First-principles data

crystal	space group	case	functional	remark	result	measured
Pr₂Sn₃Bi	Cmmm	-	RPBE	-	RPBE Ead(CO) -0.47 eV	-
HfZr2Ge2	P4/mbm	(210) surface	r2SCAN+rVV10	-	work function 3.83 eV	-
B1 YAs	-	neutral missing arsenic atom	r²SCAN	-	net magnetic moment of the vacancy supercell relative to the pristine supercell 0.00 μB	-
GaSb₂Te	P4/mmm	-	r2SCAN+rVV10	-	ρ_calc 6.71 g/cm³; energy relative to competing phases 163 meV per atom; crystal binding energy relative to isolated atoms 2.83 eV/atom; Fermi-level density of states 0.52 per eV per atom	-
Zn₁₆Ti₇GeO₃₂	C2/m	-	r2SCANh	-	theoretical band gap 2.90 eV	-
La₃Ga₅O₁₂	Ia3̄d	-	the study of doping limits (r2SCAN, against HSE06's band edges)	-	n-type dopability limit below the conduction-band minimum (CBM) 0.09 eV; p-type pinning level E_pin − E_VBM 0.98 eV	-
ScNbCN	R3m	-	r²SCAN	-	volume 11.3 Å³ per atom	-
Cd₂GeSiP₄	I4̄	-	r²SCAN	-	theoretical smallest direct gap 1.69 eV	-
eta-carbide Ti₃NiAl₂C	-	-	r²SCAN	-	formation enthalpy -0.75 eV/atom	-
LaLu7Bi8O32	I4	(001) surface	r²SCAN	-	γ_surf 1.15 J m⁻²	-
LaMgNi₂Si₂	P3̄m1	-	r²SCAN	-	ρ_calc 5.50 g/cm³; energy relative to competing phases 28 meV per atom; crystal binding energy relative to isolated atoms 4.68 eV/atom; Fermi-level density of states 0.62 per eV per atom	-
RaCaTi2O6	P4/mmm	-	a search for surface states (r2SCAN)	may differ on a face or cut of like energy	theoretical energy depth to which empty surface states extend into the bandgap 0.03 eV; theoretical energy by which filled surface states extend into the bandgap 0.24 eV; theoretical energy range of the band gap covered by surface states 0.26 eV	-
InThO	P4/nmm	-	r²SCAN	-	ρ_calc 9.14 g/cm³; energy relative to competing phases 164 meV per atom; crystal binding energy relative to isolated atoms 5.90 eV/atom; Fermi-level density of states 0.37 per eV per atom	-
ScZrN₂	R3̄m	-	r2SCAN+rVV10	-	net magnetization 0.00 Bohr magnetons per atom	-
SrIr₂O₆	Pnma	-	r²SCAN	-	net magnetization 0.00 Bohr magnetons per atom	-
LaZrSbO₆	P312	-	r2SCAN+rVV10	-	formation enthalpy -2.97 eV/atom	-
K₂U₃Te₄O₁₈	P1̄	-	HSE	-	theoretical smallest direct gap 3.66 eV; theoretical Eg^SOC 3.34 eV	-
Sr₃GeS₄	Pmn2₁	-	r2SCAN+rVV10	-	volume 26.3 Å³ per atom	-
TbTiGe	I4/mmm	-	r²SCAN	4f moments left out	net magnetization 0.63 Bohr magnetons per atom	-
Ti₃SnO₈	P2/m	-	r²SCAN	-	ρ_calc 4.99 g/cm³; energy relative to competing phases 26 meV per atom; crystal binding energy relative to isolated atoms 6.27 eV/atom	-
MgZn2O3	Immm	-	r²SCAN	-	shear modulus G 90 GPa; modulus of elasticity in tension 231 GPa	-
PtTe	R3̄m	-	r2SCAN+rVV10	-	formation enthalpy -0.37 eV/atom	-
Cu₂SiS₃	Cmc2₁	-	HSE	-	theoretical smallest direct gap 2.73 eV; ρ_calc 3.89 g/cm³; energy relative to competing phases -28 meV per atom	density 3.81 g/cm³ (high-temperature form); Cu2SiS3 (Cc): band gap 2.56 eV (powder)
Ti₂SnO₆	P4₂/mnm	-	r²SCAN	-	net magnetization 0.00 Bohr magnetons per atom	-
NaRh₄As₁₂	Im3̄	-	r2SCAN+rVV10	-	bulk modulus B0 127 GPa	-
Eu₂Mo₂O₇ pyrochlore	-	-	two-component LDA	-	bulk positron lifetime 149.7 ps	-
Cu₈Ga₇RuO₁₆	P1	-	r²SCAN	-	volume 11.7 Å³ per atom	-
antiperovskite Ti₃AlN	-	-	r²SCAN	-	volume 13.9 Å³ per atom	-
La₈Te₂S₂I₅	P3̄m1	-	r2SCAN+rVV10	-	formation enthalpy -1.72 eV/atom	-
Ba2NCl	R-3m	-	an optimally tuned hybrid (PBE-based)	-	tuned amount of Fock exchange in the short range 11.3 %; Wannier function spread (tuning orbital) 3.62 Å²	-
ZrGe	Fm-3m	-	r²SCAN	-	ρ_calc 6.65 g/cm³; crystal binding energy relative to isolated atoms 5.64 eV/atom; Fermi-level density of states 0.198 per eV per atom	-
Sr₃Ga₂N₄	Pnna	gap: HSE06, wavelength: 589, thickness: 500	r²SCAN	-	theoretical Kane parameter Ep for the transition across the lowest direct bandgap 0.09 eV	-